When Heusler FeCo2Ge (-3% (110) biaxial strain) is calculated with PBEsol+SOC, the magnetization M is 1.3 μ_B/atom. When unstrained FeCo2Ge (full-Heusler, Fm-3m) is measured, the saturation moment per atom is 1.425 μB.
When C15 Au2Pb ((001) biaxial strain, ε_∥ = -1.5%, ε_⊥ = 0) is calculated with DFT-PBEsol, the frequency of the lowest Γ-point optical mode (negative values denote imaginary frequencies) is -32.62 cm⁻¹.
We ran GFN1-xTB (tight binding) on NbW3S3Se5 [P3m1, #156] ((0001) biaxial strain, ε_∥ = +2%, ε_⊥ = 0) (remark: doubtful: it relaxed to a cell whose proportions differ from the given one's by over 8%) and found that its density of states within about 0.4 eV of the Fermi energy is 0.347 states/eV per atom, its E(ε) − E(0) is 8.599 meV/atom and its direction-averaged in-plane stress σ_ip (positive for tension) is 3.673 GPa.
When ordered Cd0.375Zn0.625S0.75Se0.25 [P3m1, #156] is calculated with PET-MAD-S 1.6 (machine-learned potential) (remark: without LO-TO splitting), the highest optical phonon frequency at Γ is 339 cm⁻¹.
When AgMnZnAsTe4 [I-4] is calculated with DFT-r2SCAN, the magnetization M is 0.6 μ_B/atom.
When Tl2CdTiS4 [I-42m] is calculated with MACE-MPA-0 (machine-learned potential), the formation energy is -0.8 eV per atom.
When D022 ZrAl3 [I4/mmm] is calculated with DFT-HSE06, the density of states within about 0.2 eV of the Fermi energy is 0.252 states/eV per atom and the mean Fermi velocity ⟨v_F⟩ is 8.185 10⁵ m/s.
When CaMg5As4 [P-3m1, #164] (-1% (0001) biaxial strain) is calculated with DFT-r2SCAN, the volume per atom is 22 Å³ per atom.
When MgCuO2 [I4mm] is calculated with PBEsol+DMFT, the calculated band-gap energy is 1.3 eV.
When Li4HF3 [Pm-3m, #221] (uniaxially strained by -0.75% along [111]) is calculated with rSCAN, the calculated minimum vertical band gap is 7.774 eV.
We ran DFT-HSE06 on ordered Cs1.5Rb1.5Bi [P3m1, #156] (-1.6% (0001) biaxial strain) and found that its calculated band-gap energy is 0.3 eV.
We ran CAM-B3LYP on C20H13Br2Sb [P-1, #2] and found that its calculated minimum vertical band gap is 6.560 eV.
When YPd6Sb [P4/mmm, #123] is calculated with optB88-vdW, the density of states within about 0.2 eV of the Fermi energy is 0.452 states/eV per atom.
When CaO6Cl2 [C2/c] (on the lattice of CaO6Br2) is calculated with DD-r²SCANH, the calculated minimum vertical band gap is 9.263 eV.
We ran DFT-r2SCAN on LiMgFeO3 [Imm2, #44] (uniaxially strained by -1.5% along [001]) and found that its d_max from O to its first coordination shell is 2.190 Å and its mean lateral strain ε_lat is 0.254 %.
When Sc2Ga3 [Immm] (+1.5% biaxial strain in the (100) plane) is calculated with PET-OMAD-S (machine-learned potential), the E(ε) − E(0) is 3.221 meV/atom and the direction-averaged in-plane stress σ_ip (positive for tension) is 1.604 GPa.
We ran AM05 on CoNi3Al2 [Pmmm, #47] (spin spiral, turn angle 120°) and found that its maximum local spin moment is 1.496 Bohr magnetons and its relative energy vs. the run started with all spins parallel is -4.804 meV per Co atom.
When Hf5Ga4 [P63/mcm, #193] is calculated with DFT-r2SCAN, the compression modulus is 124 GPa.
We ran DFT-r2SCAN on RbHg2ScTe4 [I222, #23] ([010], [100] shear strain component = +1.5%) and found that its conduction-band effective mass is 0.59 m₀.
We ran DFT-r2SCAN on Ti3NiS6 [R-3, #148] (-0.8% (0001) biaxial strain) and found that its density of states within about 0.2 eV of the Fermi energy is 0.341 states/eV per atom, its E(ε) − E(0) is 1.543 meV/atom and its direction-averaged in-plane stress σ_ip (positive for tension) is -1.580 GPa.
When ordered Hf0.5Zr1.5MoSi2 [Amm2, #38] (+1% (001) biaxial strain) is calculated with HSE12, the density of states within about 0.2 eV of the Fermi energy is 0.248 states/eV per atom, the E(ε) − E(0) is 3.787 meV/atom and the direction-averaged in-plane stress σ_ip (positive for tension) is 3.493 GPa.
We ran WC on CaFeNiSi2 [I-4m2, #119] (remark: doubtful: the average over energy may be far from the value at the Fermi level itself, and can even change the other way) and found that its density of states within about 0.2 eV of the Fermi energy is 0.509 states/eV per atom.
We ran DFT-PBEsol on KNaSr2Cl6 [R3] (+2.25% uniaxial strain along [11-20], other dimensions held) and found that its calculated band-gap energy is 5.2 eV.
When TiCr2Ga5 [I4/mmm, #139] is calculated with DFT-PBEsol (remark: not the ground state), the volume per atom is 14 Å³ per atom.